Experimentally, Cd0.6Zn0.4Se (alloy, hexagonal wurtzite, P63mc) has a band gap of 2.2 eV (film, 300 K, optical transmission). hybrid DFT (HSE06) gives Cd$_3$Zn$_2$Se$_5$ [I$\bar{4}$m2] a computed band gap of 1.80 eV.